Buckingham (force field) predicts that anatase TiO2 [I41/amd] (+1.6% biaxial strain in the (100) plane, other dimensions held) has a strain energy E$_{s}$ of 7.372 meV/atom and a mean in-plane stress σ$_{∥}$ (positive = tensile) of 6.223 GPa.
GW (G0W0@PBE) gives Si$_{2}$CO$_{6}$ [C2] (-1.2% strain applied along the [010] axis) a calculated electronic band gap of 9.44 eV.
PET-MAD-S 1.6+D3(BJ) (machine-learned potential) gives CsNa$_{2}$CuS$_{2}$ [P4mm] a lowest q = 0 optical phonon frequency ν$_{opt}$ (minus sign if imaginary) of -56.88 cm-1.
DFT-PBE predicts that CuCo4AlSe8 [F-43m] (-1.5% uniaxial strain along [111]) (remark: doubtful: the gap is so narrow that the bands may be inverted) has an electron band mass of 0.99 m_e.
PBE+D3(BJ) gives SnPtS$_{4}$ [P2/m] (-1% (100) biaxial strain) a lowest q = 0 optical phonon frequency ν$_{opt}$ (minus sign if imaginary) of 101.0 cm-1.
DFT-PBEsol predicts that ScGaSb$_{2}$ [P3m1] has a C44 of -2.01 GPa.
DFT (LDA) gives cubic CaZrO$_{3}$ [Pm-3m] a cell volume per atom of 13.4 Å3/atom. In experiments on it, the volume is 12.99 Å³/atom (diffraction).
PET-OMAD-S (machine-learned potential) predicts that Pd$_{6}$GeSi$_{2}$ [P-6] (under 9 GPa) has a cell volume per atom of 13.5 Å3/atom.
DFT (r2SCAN) predicts that HfSiO$_{4}$ [I4$_{1}$md] (under 15 GPa) has a hole effective mass m$_{h}$* harmonically averaged over directions of 1.629 m_e.
DFT-PBEsol predicts that B2 FeRh (-4.5% biaxial strain in (001), no Poisson relaxation) has a magnetic moment per atom of 1.99 Bohr magnetons per atom. Experiment gives unstrained FeRh (CsCl-type, Pm-3m) a saturation moment per atom of 1.85 μB (polycrystal, 52.0 at.% Rh; high-temperature ferromagnetic phase, extrapolated to 0 K, magnetization).
hybrid DFT (HSE06) predicts that an ultrathin sheet of MoSSe has a calculated lowest direct band-gap energy E$_{dir}$ of 2.231 eV.
DFT-PBE predicts that ZrSiO4 [Cmmm] (on the lattice of ZrGeO4) has a hole effective mass m$_{h}$* harmonically averaged over directions of 1.840 m_e.
DFT-PBE gives ZrTiO4 [P21/m] (-0.75% biaxial strain in the (100) plane) a strain energy E$_{s}$ of 1.322 meV/atom and a mean in-plane stress σ$_{∥}$ (positive = tensile) of -2.439 GPa.
DFT (LDA) predicts that K2PdC2 [P-3m1] (+2.4% uniaxial strain along [0001]) (remark: without LO-TO splitting) has a highest-frequency Γ mode without LO–TO splitting of 1803 cm-1. In experiments on unstrained K2PdC2 (P-3m1), the highest zone-centre phonon is 1850 cm⁻¹ (powder, Raman).
DFT (LDA) gives IrMn [P4/mmm] (-1.5% strain applied along the [110] axis) an a-axis length of 2.595 Å, a lattice constant c of 3.600 Å, a ρ$_{calc}$ of 16.93 g/cm³, a mean nearest-neighbor separation of 2.557 Å, a minimum distance from Mn to its nearest neighbors of 2.557 Å and a first-shell Mn bond distance (max.) of 2.595 Å. As measured, unstrained IrMn (P4/mmm) has a = 2.726, c = 3.643 Å (diffraction).
DFT-PBEsol gives SnGe [Fm-3m] (remark: doubtful) an average Fermi velocity of 13.92 10⁵ m/s.
DFT-PBE predicts that a sheet of SnSO4 (+1% biaxial strain in its plane) has an EA of 3.48 eV.
PET-OMat-S (machine-learned potential) gives FePd [Pm-3m] (remark: not the ground state) a relative energy vs. the P3m1 polymorph of 50.81 meV/atom.
PBE+U gives LiCuVF$_{6}$ [P321] an E$_{f}$ of -2.75 eV atom⁻¹.
DFT-PBE predicts that RuC$_{2}$ [Pmmn] has a ρ$_{calc}$ of 7.047 g/cm³, a mean nearest-neighbor separation of 1.699 Å, an a-axis length of 2.542 Å, a cell parameter along the b axis of 4.273 Å, a lattice constant c of 5.428 Å and an average C-site bond length (3 nearest neighbors) of 1.463 Å.
LDA (VWN) predicts that rutile SnO$_{2}$ [P4$_{2}$/mnm] has a calculated electronic band gap of 0.49 eV. When it is measured, the band gap is 3.47 eV (298 K).
DFT (LDA) predicts that PtNiSi$_{2}$ [Pmn2$_{1}$] (-2.4% (001) biaxial strain) has an average DOS within approximately ±0.2 eV of the Fermi level of 0.312 states/eV per atom and a mean in-plane stress σ$_{∥}$ (positive = tensile) of -7.532 GPa.
optB88-vdW gives AuCu$_{9}$Sn$_{2}$ [P3m1] (remark: doubtful) an average DOS within approximately ±0.4 eV of the Fermi level of 0.325 states/eV per atom.
PET-OMAD-S+D3(BJ) (machine-learned potential) gives In$_{2}$GaAs$_{3}$ [Imm2] (at the lattice parameters of In$_{2}$GaP$_{3}$) (remark: without LO-TO splitting) a highest-frequency Γ mode without LO–TO splitting of 307 cm-1.
LDA (VWN) gives Ca$_{2}$CrReO$_{6}$ [Fm-3m] (at the lattice parameters of Sr$_{2}$CrReO$_{6}$) (remark: doubtful) a magnetic moment per atom of 0.10 Bohr magnetons per atom.
PET-MAD-S 1.6 (machine-learned potential) predicts that CsGeI$_{2}$Br [P4/mmm] has a C44 of 9.93 GPa, a ν$_{H}$ of 0.260, a longitudinal acoustic velocity (polycrystalline average) of 2.824 km s⁻¹, an isotropic aggregate V$_{S}$ of 1.609 km s⁻¹ and an elastic Debye temperature θ$_{D}$ of 156.8 K.
DFT-PBEsol gives ScAl3N4 [P3m1] (at 8 GPa) a static dielectric constant ε$_{0}$ of 9.8. Measurements on Al0.75Sc0.25N (wurtzite, P63mc) find a static permittivity of 12.5 (film, along c, impedance spectroscopy).
PBE0@PBE predicts that an ultrathin sheet of SnZnTe$_{2}$ (remark: doubtful) has an EA of 4.10 eV.
MACE-MPA-0+D3(BJ) (machine-learned potential) predicts that InGaPSb [P3m1] (+2.4% biaxial strain in the (0001) plane) has a cell volume per atom of 28.2 Å3/atom.
PBE+U predicts that TlCoHfF$_{7}$ [Cmcm] has a cell volume per atom of 14.9 Å3/atom.
DFT-PBEsol gives Ba2ZrTiO6 [P4/mmm] a calculated electronic band gap of 2.27 eV. As measured, Ba2ZrTiO6 (alloy, Pm-3m) has a band gap of 3.3 eV (diffuse reflectance).
PET-OMat-S (machine-learned potential) gives ZrCrCSi [R3m] (remark: without LO-TO splitting) a highest-frequency Γ mode without LO–TO splitting of 596 cm-1.